Simulation summary

formula  symmetry  case  lab value  functional  remark  result
Na3Ca3AsSb2  P-62m  -  -  r²SCAN  -  volume 27 Å³/atom
K2LiAlH6  Fm-3m  +1.6% biaxial strain in the (001) plane  -  HSEsol  -  computed band gap 3.3 eV
Ti6InSn  P-6m2  -  -  SCAN+rVV10  -  volume 18 Å³/atom
ScAlWO6  P312  -  -  GGA-PBEsol  doubtful: two programs disagree under PBEsol  mean lattice thermal conductivity at 300 K 6.319 W/(m K); lattice thermal conductivity across the c axis at 300 K 6.388 W/(m K); mean lattice thermal conductivity at 300 K with a single isotope of each element 6.336 W/(m K)
CrGa2S4  P-3m1  +1.5% isotropic strain within the (0001) plane  -  r²SCAN  -  density of states within about 0.2 eV of the Fermi level 0.516 states/eV per atom; spin polarisation near the Fermi level 76.97 %; largest spin moment on one atom 3.657 μB
AsO2  C2/c  -  -  GGA-PBEsol  -  computed band gap 2.1 eV
PtNi2Cu3  P-6m2  -  -  AM05  -  density of states within about 0.2 eV of the Fermi level 0.804 states/eV per atom
CoNiAg  I4mm  -  -  WC  -  density of states within about 0.2 eV of the Fermi level 0.946 states/eV per atom; mean Fermi velocity 2.679 10⁵ m/s; spin polarisation near the Fermi level -63.41 %; largest spin moment on one atom 1.734 μB
CaY2TiO6  R3  -  -  r²SCAN  without LO-TO splitting  highest zone-center phonon frequency 649 cm-1
Lu2PtPd  Fm-3m  -  -  GGA-PBEsol  doubtful  mean Fermi velocity 7.352 10⁵ m/s
CaAu5  P6/mmm  -  -  MS-B86bl  -  formation energy -0.5 eV/atom
BaZrPb2O6  P4mm  -  -  mBJ  -  mean electron effective mass 0.24 m_e
Ni5AuSn6  R-3  -  -  GGA-PBEsol  -  volume 18 Å³/atom
MnWO4  P-1  same cell size and shape as CuWO4  unstrained MnWO4 (P2/c): ordered moment = 4.42 μB (for Mn)  r²SCAN  doubtful: two programs disagree under PBEsol  largest spin moment on one atom 4.173 μB
BaFe2Si2N  I4/mmm  -  -  HSE  -  net magnetic moment 0.8 μB/atom
Rh2Ga2Ge  P-3m1  -  -  HSE  without LO-TO splitting  highest zone-center phonon frequency 235 cm-1
AlB2-type MnB2  P6/mmm  -  volume = 7.92 Å³/atom (diffraction)  r2SCAN+rVV10  -  volume 8 Å³/atom
SrLaPd2P2  P-3m1  -  -  HSE  -  density of states within about 0.2 eV of the Fermi level 0.196 states/eV per atom
Y2ZrCu3  P-3m1  -  -  GGA-PBEsol  without LO-TO splitting  highest zone-center phonon frequency 169 cm-1
Cu2ZnGeSe3Te  Cm  -  -  r²SCAN  -  mean distance from the Zn site to its 4 nearest neighbours 2.527 Å
KNa2PO3S  Cm  -  -  HSE06+BSE  -  binding energy of the lowest direct exciton 1.091 eV; energy of the lowest bright exciton 4.651 eV; refractive index at 589 nm with excitons 1.807
Hf4SbAs3Bi4  I4mm  -  -  optB88-vdW  -  volume 26 Å³/atom
TaNb2C3  P-62c  -  -  HSE  doubtful: the cell and its end members may not have kept one structure  energy of mixing from TaC and NbC in the P-62m structure -15.09 meV/atom
NiCoS2  R-3m  -  -  GGA-PBEsol  -  formation energy -0.3 eV/atom
TaSc2Ru3  P4/mmm  -  -  r²SCAN  -  density 9.855 g/cm³; mean distance to the nearest neighbour 2.717 Å; lattice constant a 3.170 Å; lattice constant c 9.628 Å; mean distance from the Sc site to its 14 nearest neighbours 2.954 Å
MgZnGeO4  Imma  -  -  WC  -  computed band gap 1.8 eV
Cs2NaInBr3Cl3  Fmm2  -  -  GGA-PBEsol  -  formation energy -1.6 eV/atom
AgBSe2  Cc  -  -  GGA-PBEsol  -  static dielectric constant 10
KAgCaSeS  P-1  -  -  r²SCAN  -  mean electron effective mass 0.60 m_e
Pr2Mn4Si3Ge  Amm2  -  -  HSE  doubtful  net magnetic moment 1.9 μB/atom
Zr2Pt2GaSb  I-42d  ε_[110] = +0.8%, uniaxial  -  GGA-PBEsol  doubtful  static dielectric constant 22
GaAl2As3  Imm2  at 3 GPa  -  r²SCAN  -  lattice constant a 3.965 Å; lattice constant b 11.89 Å; lattice constant c 5.602 Å; density 4.382 g/cm³; mean distance to the nearest neighbour 2.426 Å; shortest distance from Al to its first shell of neighbours 2.425 Å